DFT results

compound & space group & case & functional & remark & calculated energy band gap [eV] & experiment \\
\hline
ZrTaSi & Imma & - & DFT (r2SCAN) & - & 0.00 & - \\
InGeS3 & P-31m & - & HSE06+D3(BJ) & - & 1.92 & - \\
BaMgO2 & P3121 & - & HISS & - & 5.44 & - \\
gallium(II) sulfide & Pnnm & under uniaxial strain of +2% in the [100] direction, other dimensions fixed & RS-DDH & - & 2.67 & unstrained GaS (β): band gap 2.5 eV (indirect) \\
Ga3Al2As3P2 & Cm & sheared by +0.75% between the [001] and [010] axes & hybrid DFT (HSE06) & - & 2.06 & - \\
ZrSnSSe3 & P3m1 & P = 0.5 GPa & RS-DDH & - & 1.25 & - \\
Pt2Ge & I4/mmm & - & hybrid DFT (HSE06) & - & 0.00 & - \\
Zr4CO3 & Pm-3m & - & HISS+SOC & - & 0.00 & - \\
T′-phase lanthanum cuprate & - & under biaxial strain of +3% in the (110) plane & DFT (r2SCAN) & - & 0.00 & - \\
barium azide & Fddd & - & hybrid DFT (HSE06) & - & 4.96 & - \\
GeSi5 & Imm2 & - & LAK & - & 1.12 & - \\
Al6P4AsSb & P3m1 & - & TASK & - & 1.04 & - \\
NiAg2Zn3 & P4/mmm & - & r2SCAN+SOC & - & 0.00 & - \\
YPdAs & F-43m & - & TPSS & - & 0.22 & - \\
Ca2Cu4Se3S & Cm & - & hybrid DFT (HSE06) & - & 1.92 & - \\
Fr5CuO2Po & P4/mmm & - & LC-ωPBE & - & 6.04 & - \\
ZrPt3S3Se5 & Pm & - & r2SCANh & - & 0.83 & - \\
Ga2Te5 & I4/m & +2.25% uniaxial strain along [100], other dimensions held & hybrid DFT (HSE06) & - & 1.65 & Ga2Te5 (I4/m): smallest direct gap 1.36 eV (film, optical absorption corrected for scattering) \\
TaMoSe2Te2 & P3m1 & under biaxial strain of -1.6% in the (0001) plane & hybrid DFT (HSE06) & - & 0.00 & - \\
zirconium silicate & I41/amd & - & ωB97X & - & 11.81 & band gap 6.5 eV (body-centred tetragonal, approximate experimental value) \\
TaCo2Ga & I4/mmm & - & DFT (r2SCAN) & - & 0.00 & - \\
LaAg4In & F-43m & - & DFT (PBEsol) & doubtful: the gap is so narrow that the bands may be crossed or inverted & 0.13 & - \\
Cs2CaCd2Te4 & C2/m & - & hybrid DFT (HSE06) & - & 2.36 & - \\
Ta3Cu & Cmmm & - & DFT (PBEsol) & - & 0.00 & - \\
C & Fd-3m & +1.12% shear strain between [001] and [110] & GW (G₀W₀@HSE06) & - & 5.88 & unstrained C (diamond, Fd-3m): band gap 5.4 eV (0 K) \\
Ga9NAs8 & P31m & +2.4% biaxial strain in the (10-10) plane, other dimensions held & AM05 & - & 0.00 & - \\
HfTiZnIn & P4mm & +2.4% (001) biaxial strain, out-of-plane dimension fixed & r2SCAN+SOC & - & 0.00 & - \\
PtTeClF & P-1 & - & hybrid DFT (HSE06) & - & 2.22 & - \\
InGaAl2P4 & Cm & -3% biaxial strain in the (001) plane & PBE0 & - & 2.56 & - \\
Hf2GeN & P63/mmc & - & optB88-vdW & - & 0.00 & - \\
Hf4Cr & I4/m & with the lattice vectors of Hf4W & DFT (PBEsol) & - & 0.00 & - \\
Ni5SiAs & P4/mmm & under uniaxial strain of -1% in the [001] direction & HSE03 & - & 0.00 & - \\